Computed values

LDA run on GaInP2 (space group #12), Te dopant on a P site, 1 in 18 finished: near-Fermi-level density of states (DOS, window half-width ≈ 0.4 eV) = 0.460 states/eV per atom
PET-OMAD-S+D3(BJ) (machine-learned potential) run on Al2TeSe (space group #160) finished: average volume per atom = 26 Å³ per atom
PBEsol run on B1 TaC finished: lattice constant a = 4.440 Å [measured: a = 4.454 Å (NaCl type, powder, 300 K, X-ray diffraction)]
r2SCAN+rVV10 run on (010)-oriented TiTaNbMo3 surface (space group #35), 6.8 Å film (remark: doubtful: it includes the strain energy of another functional's geometry) finished: surface energy σ = 2.9 J m⁻²
SevenNet-0 (machine-learned potential) run on Be3PBi (space group #25) (remark: doubtful: it relaxed to a cell whose proportions differ from the given one's by over 8%) finished: average volume per atom = 17 Å³ per atom
r²SCAN run on (001)-oriented rock-salt NbC surface, 13.4 Å film finished: vacuum work function = 3.6 eV [measured: NbC (Fm-3m): work function 3.8 eV]
PW91 run on (11-20)-oriented InGaAl3As5 surface (space group #160), 8.2 Å film finished: electron affinity = 3.9 eV
TPSS run on SnGe2 (space group #156), neutral interstitial H atom, 24-atom cell, Ge-rich (remark: doubtful: it includes the strain energy of another functional's geometry) finished: E_f = 1.4 eV
PET-MAD-S 1.6 (machine-learned potential) run on InAlNSb (space group #160) finished: softest optical mode frequency at q = 0 (negative if unstable) = 71.78 cm⁻¹
r2SCANh run on In6As5Sb (space group #156), Cd dopant on an In site (site 2 of 6), 16.7% Cd finished: calculated HOMO-LUMO energy gap ΔEHL = 0.000 eV
SCAN run on SnSi4 (space group #8), neutral Si vacancy (site 5 of 8), 30-atom cell, Si-rich (remark: doubtful: it includes the strain energy of another functional's geometry) finished: E_f = 3.7 eV
PBEsol run on LiBO2 (space group P21/c), N substituting for O (4-fold site), 1 in 16 finished: calculated largest energy gap near the Fermi level = 3.275 eV, calculated HOMO-LUMO energy gap ΔEHL = 1.244 eV [measured: undoped LiBO2 (P21/c): optical gap 7.56 eV (vacuum-UV transmission cutoff)]
BLYP run on (111)-oriented bcc Mo surface, 6.3 Å film finished: vacuum work function = 3.2 eV [measured: work function 4.55 eV (bcc, single crystal, (111) face)]
PBEsol run on Ti2HfCN2 (space group #44), Pb dopant on a Ti site (site 2 of 2), 1 in 10 finished: near-Fermi-level density of states (DOS, window half-width ≈ 0.4 eV) = 0.340 states/eV per atom
PBE+D3(BJ) run on alpha-LiIO3, N dopant on an O site, 5.56% N finished: calculated largest energy gap near the Fermi level = 1.663 eV, calculated HOMO-LUMO energy gap ΔEHL = 0.809 eV [measured: undoped LiIO3 (P63): band gap 4.43 eV (experimental indirect gap at room temperature)]
LDA run on MgZn3S3Te (space group #38) finished: formation enthalpy = -0.9 eV per atom
PBE run on LaCuAl3 (space group I4mm) finished: average volume per atom = 20 Å³ per atom
PBEsol run on Nb4As3P (space group #5), C dopant on an As site (site 2 of 2), 1 in 12 finished: calculated HOMO-LUMO energy gap ΔEHL = 0.000 eV
PBEsol run on (001)-oriented B20 RuGe surface, 9.7 Å film finished: vacuum work function = 4.7 eV
PBE+D3(BJ) run on W2S3Se (space group #164), Br dopant on a Se site, 1 in 6 finished: calculated HOMO-LUMO energy gap ΔEHL = 0.000 eV
PBEsol run on MnFeNi2 (space group I-4m2), (100) surface, 5.2 Å film (remark: not the ground state) finished: near-Fermi-level density of states (DOS, window half-width ≈ 0.2 eV) = 1.192 states/eV per atom, spin polarization near EF = -24.44 %, highest spin moment of any atom = 3.423 μ_B
PBE run on (100)-oriented CaFeCoP2 surface (space group #119), 7.6 Å film (remark: doubtful) finished: mean nearest-neighbour distance = 2.301 Å, distance between the top and bottom atomic planes of the slab = 6.254 Å, shortest interatomic distance = 2.106 Å
r²SCAN run on Ta2NbP3 (space group #5), Ti dopant on a Ta site (site 1 of 2), 1 in 10 finished: ΔE_sub = -0.1 eV
PBEsol run on WMo3N4 (space group #187), S dopant on a N site (next to 3 Mo and 3 W), 6.25% S finished: near-Fermi-level density of states (DOS, window half-width ≈ 0.4 eV) = 0.430 states/eV per atom
PBE+D3(BJ) run on HfSTe (space group P3m1) finished: lattice constant a = 3.738 Å, lattice constant c = 6.231 Å, ρ = 7.449 g/cm^3, mean nearest-neighbour distance = 2.650 Å, mean layer spacing = 6.231 Å
PBE run on VCoAg (space group #44) (remark: doubtful) finished: near-Fermi-level density of states (DOS, window half-width ≈ 0.2 eV) = 1.021 states/eV per atom, Fermi velocity averaged over the Fermi surface = 1.786 10⁵ m/s
HSE06@PBE run on wurtzite InP (space group P63mc), (10-10) surface, 7.3 Å film finished: calculated VBM–CBM gap = 1.7 eV [measured: InP (P63mc): band gap 1.42 eV (nanostructure, 300 K, photoluminescence)]
PBEsol run on (100)-oriented ε-Ti2N surface, 4.9 Å film finished: surface energy σ = 2.9 J m⁻²
PBEsol run on (110)-oriented Cr3Si surface (space group #225), 4.0 Å film (remark: doubtful) finished: vacuum work function = 4.8 eV [measured: Cr3Si (phase not stated): work function 3.23 eV (1400 K, thermionic emission)]
PBE run on (10-10)-oriented Zr2AlN surface (space group #194), 14.1 Å film finished: vacuum work function = 3.8 eV
PET-OMat-S (machine-learned potential) run on ZrTiS4 (space group #164), neutral interstitial H atom, 24-atom cell, from the pure elements (remark: doubtful: it includes the strain energy of another functional's geometry) finished: E_f = 0.2 eV
PBE+D3(BJ) run on WSTe, Sb dopant on a Te site in a sheet, 14.3% Sb (remark: doubtful) finished: net spin magnetization integrated over the cell = 0.000 μ_B, highest spin moment of any atom = 0.000 μ_B